La2AgRuO6 (#14)
functional: a study of an altermagnet's splitting in HSE06 (with r2SCAN's k-mesh correction)
remark: from a coarse k-mesh
mean altermagnetic splitting in HSE06: 0.033 eV

Ca2Mg2TiSiO8 (#31)
functional: r2SCANh
magnetic moment: 0.00 μB/atom

CsLi4Cl5 (#129)
functional: PBE
magnetic moment: 0.00 μB/atom

TiS (#166)
functional: PBE
magnetic moment: 0.00 μB/atom

UFeCoSi2 (#129)
functional: r²SCAN
formation energy: -0.51 eV/atom

Na3SbS4 (I-43m)
functional: r2SCAN+rVV10
density: 2.94 g/cm³
energy above competing phases: -15 meV/atom
cohesive energy: 3.25 eV/atom

La4RuBrCl3 (P-1)
functional: HSEsol
formation energy: -1.62 eV/atom

NiF3 (#148), transition: Curie
functional: r2SCAN linear response, Monte Carlo
Curie temperature by linear response: 107 K

Mn3ReN4 (#215)
functional: r²SCAN
calculated band gap: 0.00 eV

Zr5CuSn3 (P63/mcm)
functional: r²SCAN
magnetic moment: 0.00 μB/atom

ZnSO4 (#218)
functional: r²SCAN
density: 2.38 g/cm³
energy above competing phases: 30 meV/atom
cohesive energy: 4.17 eV/atom
measured: ZnSO4 (Pnma): cohesive energy = 2389 kJ/mol, or 4.1267 eV per atom (enthalpy of atomisation at 298.15 K); ZnSO4 (orthorhombic, Pnma): density = 3.8 g/cm³ (298 K)

Ba2ZnP2 (#72)
functional: r2SCAN+rVV10
volume: 28.2 Å³/atom

Pd3AgSn8 (#221)
functional: r²SCAN
volume: 23.4 Å³/atom

Cs3Co2Fe2O8 (P1)
functional: r2SCAN+U
largest atomic moment: 3.59 μB
magnetisation: 0.04 T
lead of parallel spins over the best other order: -465.6 meV per magnetic atom

Hf2Sn2Se5S (#31)
functional: HSE06+D3
volume: 24.9 Å³/atom

WSe2 (#187)
functional: r2SCAN+rVV10
formation energy: -0.59 eV/atom
measured: WSe2 (P63/mmc): formation enthalpy = -185.3 kJ/mol (298 K)

metacinnabar (HgS)
functional: r2SCAN+rVV10
bulk modulus: 62 GPa
measured: HgS (α (cinnabar), P3121): bulk modulus = 19.4 GPa (298 K)

Ba3Zr2Os2O12 (#194)
functional: r²SCAN
volume: 14.8 Å³/atom

BaZnSbF (#129)
functional: r²SCAN
bulk modulus: 47 GPa

CaLa2SnO6 (#14)
functional: PBE
magnetic moment: 0.00 μB/atom

Tm2AlSi2 (Immm)
functional: PBE
remark: 4f levels left out
calculated band gap: 0.00 eV

HfFe5 (#186)
functional: r²SCAN
largest atomic moment: 3.12 μB
magnetisation: 1.73 T
size of the spin polarisation at Fermi level: 10 %
lead of parallel spins over the best other order: 170 meV per magnetic atom

CuBe2AlSe4 (Pmn21)
functional: HSE06
calculated band gap: 3.32 eV

MgMn2GaN (#123)
functional: r²SCAN
spin polarisation of a current along its best direction: 26 %
largest altermagnetic splitting: 1.84 eV
mean altermagnetic splitting: 0.497 eV
lead of the best altermagnetic order over the best other: 31.7 meV per magnetic atom